First-principles data

We ran DFT-HSE06 on Li2ZnGeSe2S2 (Pc) and found that its theoretical energy band gap is 3.31 eV.

We ran r2SCAN+rVV10 on Be$_{2}$CdTe$_{4}$Zn (I$\bar{4}$) and found that its theoretical energy band gap is 2.33 eV.

When CuNbS$_{2}$ (R3m) is calculated with optB86b-vdW, the theoretical energy band gap is 0.00 eV.

When GaAsO4 (I-4) is calculated with HSEsol, the theoretical energy band gap is 5.80 eV.

We ran DFT-HSE06 on PbRu$_{4}$SnZr$_{2}$ (P4/mmm) and found that its theoretical energy band gap is 0.32 eV.

We ran DFT-HSE06 on B$_{2}$Cd$_{3}$O$_{10}$Tl$_{2}$Zn (Pbam) and found that its theoretical energy band gap is 2.04 eV.

When Ba$_{5}$O$_{15}$Ta$_{4}$ (P6$_{3}$mc) is calculated with DFT-HSE06, the theoretical energy band gap is 4.44 eV. In experiments on Ba5O15Ta4 (P-3m1), the band gap is 4.5 eV (powder, diffuse reflectance).

We ran DFT-HSE06 on S$_{3}$Si$_{2}$ (R$\bar{3}$) and found that its theoretical energy band gap is 3.27 eV.

We ran DFT-r2SCAN on YTh2GeSi4 (Amm2) and found that its theoretical energy band gap is 0.00 eV.

When CuF$_{3}$ (R$\bar{3}$c) is calculated with DFT-r2SCAN, the theoretical energy band gap is 1.83 eV.

When BaSrPd (R3m) is calculated with r2SCAN+rVV10, the theoretical energy band gap is 0.00 eV.

When rocksalt OZn (Fm$\bar{3}$m) is calculated with r2SCANh, the theoretical energy band gap is 2.54 eV. Experiment gives OZn (P63mc) a band gap of 3.3 eV (298 K).

We ran DFT-HSE06 on KNbO$_{6}$Te (P312) and found that its theoretical energy band gap is 3.78 eV.

When TlIn7P8S32 (P2) is calculated with HSE06+D3, the theoretical energy band gap is 2.91 eV.

When F$_{54}$S$_{3}$Sb$_{20}$ (P1) is calculated with DFT-HSE06, the theoretical energy band gap is 4.04 eV.

When Ba$_{3}$O$_{5}$Ru (P4/mmm) is calculated with DFT-HSE06, the theoretical energy band gap is 0.00 eV.

We ran DFT-HSE06 on CdF$_{2}$·H$_{2}$O (P2$_{1}$) and found that its theoretical energy band gap is 5.66 eV.

When PdV$_{2}$ (Fmmm) is calculated with DFT-r2SCAN, the theoretical energy band gap is 0.00 eV.

When ordered Hg$_{0.5}$Zn$_{0.5}$O (R$\bar{3}$m) is calculated with DD-r2SCANH with spin-orbit coupling, the theoretical energy band gap is 2.51 eV.

When CuLi$_{3}$O$_{3}$ (P4$_{2}$/mnm) is calculated with DFT-HSE06, the theoretical energy band gap is 2.60 eV. As measured, CuLi3O3 (phase not stated) has a band gap of 0.88 eV (298 K, n-type).

When P$_{2}$SnZn (Pmc2$_{1}$) is calculated with DD-RSH-CAM with spin-orbit coupling, the theoretical energy band gap is 1.44 eV. As measured, P2SnZn (I-42d) has a band gap of 1.66 eV.

We ran HSE06+D3 on Ga$_{2}$MgTe$_{4}$ (R$\bar{3}$m) and found that its theoretical energy band gap is 0.78 eV.

We ran DFT-HSE06 on K2TaNbO6 (Cm) and found that its theoretical energy band gap is 3.72 eV. In experiments on KTa0.5Nb0.5O3 (alloy), the band gap is 3.6 eV.

When CaGe$_{2}$Li$_{4}$Mg$_{2}$N$_{6}$ (P$\bar{1}$) is calculated with DFT-HSE06, the theoretical energy band gap is 3.48 eV.